Crystal & Symmetry & System & experiment & Theory & Result \\
\hline
wurtzite MgTe & P63mc & - & - & r2SCAN+rVV10 & r2SCAN-BTE phonon thermal conductivity at 300 K, maximised over all directions 15.24 W/m·K \\
Sn$_{4}$Ba$_{2}$Te$_{5}$Se & P-3m1, No. 164 & carriers: both & - & PBEsol, with HSE06's band energies & relative contribution of acoustic phonons to the resistivity for conduction electrons, to the nearest 5 per cent 5 %; m*$_{DOS}$ (electrons, HSE06 bands) 0.28 m0; full-matrix-element hole mobility along the axis where it is largest 310 cm²/(V s); in-plane hole mobility (ab plane of a tetragonal, trigonal or hexagonal crystal) 310 cm²/(V s); p-type weighted mobility μ$_{p}$(m$_{d}$*/m$_{0}$)^(3/2) 28 cm²/(V s); hole momentum relaxation time 24 fs \\
Ni6CrO8 & Fm-3m & - & - & r2SCAN+U+rVV10 & heat of formation -1.4 eV atom⁻¹ \\
CuLiS & F-43m, No. 216 & - & CuLiS (phase not stated): optical gap = 2.5 eV (assuming forbidden direct transition, sputtered film, optical transmission and reflection) & DD-r2SCANH with spin-orbit coupling & computed bandgap energy 2.6 eV \\
anatase HfO$_{2}$ & - & - & HfO2 (P21/c): volume = 11.53 Å³/atom (diffraction) & PBE0 & volume per atom 14 A^3/atom \\
Be$_{3}$MgTe$_{4}$ & I-42m, No. 121 & - & - & DD-r2SCANH with spin-orbit coupling & DD-r2SCANH minimum direct gap minus fundamental gap 0.00 eV \\
TaAlSr$_{2}$O$_{6}$ & P6$_{3}$mc, No. 186 & - & - & hybrid DFT (HSE06) & total magnetic moment per atom 0.0 μB per atom \\
Mn$_{3}$Mg$_{2}$O$_{8}$ & R-3m, No. 166 & - & - & hybrid DFT (HSE06) & heat of formation -2.1 eV atom⁻¹ \\
MoZn2 & P63/mmc & (21-30) surface & - & DFT (PBEsol) & γ$_{surf}$ 2.0 J/m² \\
Ga$_{2}$Mo$_{3}$As$_{8}$ & P-6m2, No. 187 & temperature: 300 & - & Boltzmann equation in PET-MAD, on a structure that the potential relaxed and DFT didn't & relative coherence contribution to the lattice thermal conductivity at 300 K (BTE, machine-learned potential) 1.63 %; τ$_{4ph}$⁻¹/τ$_{tot}$⁻¹ for heat-carrying phonons at T = 300 K (machine-learned potential, Boltzmann equation) 8.0 %; mean free path above which phonons carry half of the heat at 300 K (Boltzmann transport, machine-learned potential) 46.7 nm; a-axis lattice thermal conductivity at 300 K (BTE, machine-learned potential) 12.03 W/m·K; κ$_{lat}$ along the b axis at 300 K from the phonon Boltzmann equation with a machine-learned potential 12.03 W/m·K; c-axis κ$_{lat}$ at 300 K from Boltzmann transport with a machine-learned force field 6.19 W/m·K \\
NiBaRa$_{2}$O$_{4}$ & P4/nmm, No. 129 & - & - & r2SCAN+U & maximum atomic magnetic moment μ$_{max}$ 1.63 Bohr magnetons; saturation magnetization 0.00 T; energy gain of the FM state over the most stable alternative spin configuration -10 meV per magnetic atom \\
Au$_{2}$Pd$_{7}$Y$_{3}$ & Cmmm, No. 65 & - & - & DFT (r2SCAN) & incompressibility 137 GPa \\
witherite (BaCO$_{3}$) & - & - & volume = 15.19 Å³/atom (diffraction) & DFT (r2SCAN) & volume per atom 15 A^3/atom \\
TlSb2O6 & P-31m & - & - & DFT-LDA & shear modulus of elasticity 43 GPa; elastic modulus (E) 114 GPa \\
ScSbO$_{3}$ & R-3, No. 148 & - & - & vdW-DF-cx & total magnetic moment per atom 0.0 μB per atom \\
Ge$_{2}$AsP & R3m, No. 160 & - & - & hybrid DFT (HSE06) & volume per atom 25 A^3/atom \\
La3CCl3 & I4132 & - & - & DFT (r2SCAN) & lowest plasma frequency ω$_{p}$ along any direction 1.60 eV; max. eigenvalue of the ω$_{p}$ tensor 1.60 eV; a-axis plasma frequency 1.60 eV; intraband plasma frequency for b-axis polarisation 1.60 eV; ω$_{p}$ (E ∥ c) 1.60 eV; RMS Fermi velocity v$_{F}$,rms 2.97 10⁵ m/s \\
NaRuO2 & C2/m & - & NaRuO2 (R-3m): volume = 10.84 Å³/atom (diffraction) & SCAN & volume per atom 11 A^3/atom \\
InAg & Cmcm, No. 63 & - & - & r2SCAN+rVV10 & density 9.03 g/cm3; energy above the convex hull of competing phases 36 meV/atom; cohesive energy (E$_{coh}$) 2.93 eV atom⁻¹; total density of states (TDOS) at E$_{F}$ 0.29 per eV per atom \\
InMg$_{2}$SbN$_{4}$ & I-42m, No. 121 & temperature: 300 & - & Boltzmann equation in r2SCAN & avg. lattice thermal conductivity (LTC) at 300 K with the r2SCAN meta-GGA 59.7 W/m·K; r2SCAN BTE phonon thermal conductivity κ$_{ph}$ in the direction of poorest heat conduction at 300 K 46.24 W/m·K; ratio of maximum to minimum directional lattice thermal conductivity at 300 K from the Boltzmann transport equation with the r2SCAN functional 1.44; average frequency-normalised phonon linewidth at 300 K (Boltzmann transport, r2SCAN) 0.40 %; ratio of coherence conductivity κ$_{c}$ to total lattice thermal conductivity κ$_{L}$ at 300 K (BTE with the r2SCAN functional) 0.23 % \\
rock-salt RaSe & - & - & - & DFT (r2SCAN) & heat of formation -2.2 eV atom⁻¹ \\
Al$_{3}$Zr$_{5}$ & P-3m1, No. 164 & - & Al3Zr5 (I4/mcm): formation enthalpy = -384 kJ/mol (Knudsen effusion) & DFT (r2SCAN) & heat of formation -0.4 eV atom⁻¹ \\
Mg$_{2}$YSbO$_{6}$ & C2/m, No. 12 & - & - & DFT (r2SCAN) & incompressibility 120 GPa \\
Nb2SiTe4 & P21/c & - & - & r2SCAN+rVV10 & incompressibility 40 GPa \\